Calculated properties

- Tl2CsClF2 [P21/m]: HSE computed min. direct gap 4.42 eV, computed SOC-corrected band gap 3.90 eV, computed direct gap Eg,dir with spin-orbit coupling included 4.18 eV
- NbTl2FrS4 [I-42m]: r²SCAN+rVV10 computed min. direct gap 2.71 eV, computed SOC-corrected band gap 2.55 eV, computed direct gap Eg,dir with spin-orbit coupling included 2.60 eV
- CaN2H20B4 [Aea2]: HSE computed min. direct gap 7.11 eV, computed SOC-corrected band gap 7.08 eV
- BeRb4O3 [P-1]: HSE computed min. direct gap 3.14 eV, computed SOC-corrected band gap 3.14 eV
- ordered RbZnAs0.5P0.5 [P-6m2]: HSE computed min. direct gap 1.18 eV, computed SOC-corrected band gap 1.10 eV
- ZnSr2Te3 [Pnma]: HSE computed min. direct gap 2.16 eV, computed SOC-corrected band gap 1.91 eV, computed direct gap Eg,dir with spin-orbit coupling included 1.91 eV
- C28H46Ni [P-1]: HSE computed min. direct gap 4.25 eV
- RbSc3F10 [Pmma]: HSE computed min. direct gap 8.31 eV, computed SOC-corrected band gap 8.23 eV
- RaLa2CoS5 [I4/mcm]: HSE computed min. direct gap 2.59 eV, computed SOC-corrected band gap 2.48 eV
- OsNa3N3 [Cmcm]: HSE computed min. direct gap 3.31 eV, computed SOC-corrected band gap 3.27 eV, computed direct gap Eg,dir with spin-orbit coupling included 3.31 eV
- K2Si2O5 [Cc]: r²SCAN computed min. direct gap 5.09 eV
- CsTlSnCl6 [P312]: HSE computed min. direct gap 3.84 eV, computed SOC-corrected band gap 3.68 eV, computed direct gap Eg,dir with spin-orbit coupling included 3.82 eV
- OsRb4O4 [C2/m]: HSE computed min. direct gap 2.17 eV
- AlCsF4 [P-62m]: HSE computed min. direct gap 9.38 eV, computed SOC-corrected band gap 9.32 eV
- GaV4S8 [F-43m]: HSE computed min. direct gap 0.96 eV [expt.: band gap 0.26 eV (cubic lacunar spinel, single crystal, 300 K, infrared reflectivity)]
- spinel Al2CdS4 [Fd-3m]: HSE computed min. direct gap 3.54 eV, computed SOC-corrected band gap 3.49 eV [expt.: Al2CdS4 (I-4): band gap 3.94 eV (single crystal, 85 K, transmittance and reflectance); Al2CdS4 (tetragonal, I-4): band gap 4.2 eV (approximate)]
- Rb2PbO6H6 [R-3]: HSE computed min. direct gap 3.79 eV, computed SOC-corrected band gap 3.79 eV, computed direct gap Eg,dir with spin-orbit coupling included 3.79 eV
- ThSe3 [P21/m]: HSE computed min. direct gap 2.11 eV, computed SOC-corrected band gap 2.05 eV, computed direct gap Eg,dir with spin-orbit coupling included 2.05 eV
- KPrC2O6 [C2/c]: HSE (remark: 4f levels left out) computed min. direct gap 6.02 eV
- MgSb [Pbca]: HSE computed min. direct gap 1.61 eV, computed SOC-corrected band gap 1.28 eV, computed direct gap Eg,dir with spin-orbit coupling included 1.54 eV
- CdTlLiSe3 [Cm]: HSE computed min. direct gap 1.43 eV, computed SOC-corrected band gap 1.30 eV, computed direct gap Eg,dir with spin-orbit coupling included 1.30 eV
- CoLa2GeO6 [R-3]: HSE computed min. direct gap 4.35 eV
- Cu2CeP2 [P-3m1]: HSE computed min. direct gap 1.16 eV, computed SOC-corrected band gap 0.85 eV
- BaCu2MnCl8 [C2/m]: HSE computed min. direct gap 1.61 eV
- CuAgO2 [P63/mmc]: HSE computed min. direct gap 2.01 eV
- Zn2CaAs2 [P-3m1]: HSE computed min. direct gap 1.29 eV, computed SOC-corrected band gap 1.20 eV
- Pb2SO4F2 [C2/c]: GW (G₀W₀@r²SCAN) computed min. direct gap 6.29 eV, quasiparticle residue at the top of the valence band 0.80, renormalisation factor Z at the conduction-band minimum 0.85, computed SOC-corrected band gap 5.67 eV, computed direct gap Eg,dir with spin-orbit coupling included 5.80 eV
- ZrMnS4 [P2/m]: HSE computed min. direct gap 1.17 eV
- Ba3Sc2Ge4O14 [C2]: HSE computed min. direct gap 4.72 eV, computed SOC-corrected band gap 4.69 eV
- MnSb2O6 [C2/m]: HSE computed min. direct gap 0.08 eV [expt.: MnSb2O6 (P321): band gap 1.78 eV (nanostructure, photoacoustic spectroscopy)]
- IrSbTe [P21/c]: HSE computed min. direct gap 1.05 eV, computed SOC-corrected band gap 0.37 eV, computed direct gap Eg,dir with spin-orbit coupling included 0.86 eV
- FrSb2 [C2/m]: HSE computed min. direct gap 1.26 eV, computed SOC-corrected band gap 0.91 eV, computed direct gap Eg,dir with spin-orbit coupling included 1.21 eV